[r2SCAN with independent particles and r2SCAN's gap, where absorption reaches 1 per μm] tetragonal MgCdSn2P4 in I-4: absorption onset (α = 1 μm⁻¹) = 1.42 eV
[r2SCAN+rVV10] orthorhombic AgAsS2 in Cmc2_1: static dielectric constant = 20.9
[PBEsol with the coupling to phonons] rhombohedral TlPb6S7 in R-3: Sommerfeld coefficient = 15.75 mJ/(mol K²)
[rev-vdW-DF2] monoclinic Cd2OF2 in C2/c: total magnetic moment per atom = 0.00 μ_B/atom
[r2SCAN+rVV10] orthorhombic MoP2 in Cmc2_1: mass density = 5.96 g/cm3, E_compound − E_competing phases = -30 meV/atom, cohesive energy = 4.94 eV per atom, total density of states (TDOS) at E_F = 0.17 per eV per atom
[r2SCAN meta-GGA] HfBeB in I41md: E_f = -0.64 eV per atom
[HSE06 hybrid DFT] KSr2Ca2Ta3S12 in I-42d: theoretical smallest direct band-gap energy E_g,dir = 3.40 eV
[r2SCAN meta-GGA] monoclinic Ca(ClO2)2 in C2: volume per atom = 18.5 Å^3/atom; vs experiment: Ca(ClO2)2 (Ccce): volume = 14.84 Å³/atom (293 K, diffraction)
[r2SCAN+rVV10] orthorhombic YRh3Si2 in Cmmm: mass density = 8.05 g/cm3, cohesive energy = 6.35 eV per atom, total density of states (TDOS) at E_F = 0.205 per eV per atom
[r2SCAN meta-GGA] rhombohedral YSnP2 in R-3m: logarithmic average phonon frequency ω_log in r2SCAN = 19.2 meV, r2SCAN London penetration depth λ_L in the clean limit = 80 nm, ξ_clean (r²SCAN) = 145 nm, relative width of the superconducting gap distribution on the Fermi surface (r2SCAN functional) = 48 %, r2SCAN product λ⟨ω²⟩ of EPC constant and mean square phonon frequency = 275 meV²
[harmonic phonons (r2SCAN+U, with PBEsol+U's Born charges)] inverse trirutile Cr2WO6: lowest optical phonon frequency at Γ from r2SCAN+U (negative if imaginary) = 96 1/cm, ω_max(Γ) (r2SCAN+U, no LO-TO splitting) = 861 1/cm, lowest phonon frequency at cell-doubling wave vectors (r2SCAN+U, negative if imaginary) = 70 1/cm, lowest phonon frequency ω_min in r2SCAN+U (negative if imaginary, otherwise set to 0) = 0 1/cm, upper limit of the r²SCAN+U phonon spectrum = 861 1/cm, average phonon frequency (r2SCAN+U) = 416 1/cm
[r2SCAN meta-GGA] rhombohedral KIO3: volume per atom = 17.9 Å^3/atom; vs experiment: KIO3 (P1): volume = 17.76 Å³/atom (diffraction)